First-principles data

We ran DFT (PBEsol) on RbBrF (I4/mmm) and found that its volume is 26.2 Å³/atom.
When YbNiPtAs₂ (Cmme) ((1+1) SL) is calculated with DFT (PBEsol), the volume is 17.2 Å³/atom.
We ran HSE06 hybrid DFT on Ca2Pt2Zn (Immm) and found that its volume is 21.2 Å³/atom.
We ran DFT (PBEsol) on Ta3Ga (Cmcm) and found that its volume is 16.9 Å³/atom.
When an ultrathin sheet of PbSnSe₂ (two monolayers in the same orientation, lead above tin) is calculated with rVV10 (remark: doubtful), the work function is 5.57 eV.
We ran DFT (PBEsol) on VCrW₆ (Pmmm) ((1+1) SL) and found that its volume is 14.8 Å³/atom.
When TaWCo₈Cu₂ (P-4m2) ((2+2) SL) is calculated with DFT (PBEsol), the energy of formation is -0.01 eV/atom.
We ran r2SCAN+rVV10 on a sheet of Ca2In2S5 and found that its electron affinity is 4.54 eV.
When ordered W₀.₅Mo₀.₅PBr (P3m1) is calculated with HSE06+D3(BJ), the theoretical band gap is 0.51 eV.
When CuHg₂GaSe₂S₂ (Fmm2) ((1+1) SL) is calculated with r2SCAN meta-GGA, the mean distance from S to its 4 nearest neighbours is 2.447 Å.
We ran HSE06 hybrid DFT on Zr2Pd4ZnGa (P-3m1) (1 + 1 superlattice) and found that its theoretical band gap is 0.00 eV.
We ran HSE06 hybrid DFT on LuCrO4 (I41/amd) and found that its net moment is 0.17 μB/atom.
When CoAlGe (Pnma) is calculated with PET-OMat-S (machine-learned potential), the shear modulus (Hill average) is 64.78 GPa, the Young's modulus (Hill average) is 164.0 GPa, the highest zone-centre vibration of the computed cell is 368.1 cm⁻¹, the Poisson's ratio (Hill average) is 0.266, the longitudinal speed of sound in a polycrystal is 5.820 km/s and the transverse speed of sound in a polycrystal is 3.287 km/s.
We ran PET-OMat-S (machine-learned potential) on LaCoPt (Imma) and found that its bulk modulus is 96 GPa.
We ran DFT (PBEsol) on RhCo₄ (I4/m) and found that its density of states within about 0.4 eV of the Fermi level is 1.336 states/eV per atom, its spin polarisation near the Fermi level is -36.90 % and its largest spin moment on one atom is 1.702 μB.
When zirconium germanate (Cmmm) is calculated with rigid-ion Morse (force field), the bulk modulus is 275 GPa. In the lab, ZrGeO4 (I41/a) shows a bulk modulus of 238 GPa (high-pressure angle-dispersive powder X-ray diffraction).
When Ti₃Nb₃Si₂ (P2₁/m) ((2+2) SL) is calculated with AM05, the density of states within about 0.4 eV of the Fermi level is 0.883 states/eV per atom.
We ran DFT (PBEsol) on LaCuSi (P6₃/mmc) and found that its density is 6.160 g/cm³, its mean distance to the nearest neighbour is 2.665 Å, its lattice constant a is 4.180 Å, its lattice constant c is 8.214 Å and its mean distance from La to its 12 nearest neighbours is 3.169 Å. Experimentally, it has a = 4.265, c = 8.154 Å (diffraction).
We ran PET-MAD-S 1.6+D3(BJ) (machine-learned potential) on Cs2PtH2 (I4/mmm) and found that its volume is 25.0 Å³/atom.
When ZnCdGa₂O₅ (R3m) ((1+1) SL) is calculated with r2SCAN meta-GGA, the density is 6.233 g/cm³, the mean distance to the nearest neighbour is 1.993 Å, the lattice constant a is 3.231 Å, the lattice constant c is 35.11 Å, the mean distance from Cd to its 4 nearest neighbours is 2.156 Å and the mean distance from Zn to its 4 nearest neighbours is 1.972 Å.
When a sheet of Ni2AsSe2 (two layers, parallel, Se over Se) is calculated with r2SCAN meta-GGA, the work function is 5.36 eV.
We ran HSE06+D3(BJ) on ordered Ta₀.₅Nb₀.₅S₂ (P3m1) ((2+2) SL) and found that its volume is 17.7 Å³/atom.
We ran HSE06 hybrid DFT on Ti2Ta2Ru2Co3Ni3 (R3m) (1 + 1 superlattice) and found that its density of states within about 0.4 eV of the Fermi level is 0.755 states/eV per atom.
We ran HSE12s on Pd₂AgZn (P4/mmm) and found that its density of states within about 0.4 eV of the Fermi level is 0.194 states/eV per atom.
When scheelite-type calcium tungstate is calculated with DFT (PBEsol), the energy of formation is -2.69 eV/atom. When it is measured, the formation enthalpy is -392.5 kcal/mol (298 K).
We ran HSEsol on zinc-blende GaBi (F-43m) and found that its theoretical band gap is 0.00 eV.
We ran LAK on MnP-type ZrTe (Pnma) (remark: doubtful: it includes the strain energy of another functional's geometry) and found that its energy of formation is -0.85 eV/atom.
We ran BLYP+U on MgZnS2 (P3m1) (3 + 3 superlattice) and found that its volume is 22.6 Å³/atom.
When ordered Hf₀.₅Zr₀.₅NiAuSi₂ (P-4m2) ((2+2) SL) is calculated with PET-OMat-S (machine-learned potential), the volume is 15.4 Å³/atom.
We ran SevenNet-l3i5 (machine-learned potential) on AuCO₃ (R-3c) and found that its highest zone-centre vibration of the computed cell is 1246 cm⁻¹.
When Ga₃AsSb₂ (F222) is calculated with r2SCAN meta-GGA, the density of states within about 0.4 eV of the Fermi level is 0.363 states/eV per atom.
We ran HSE06 hybrid DFT on MgSiAsP (P-4) ((2+2) SL) and found that its mean electron mass is 0.35 m_e.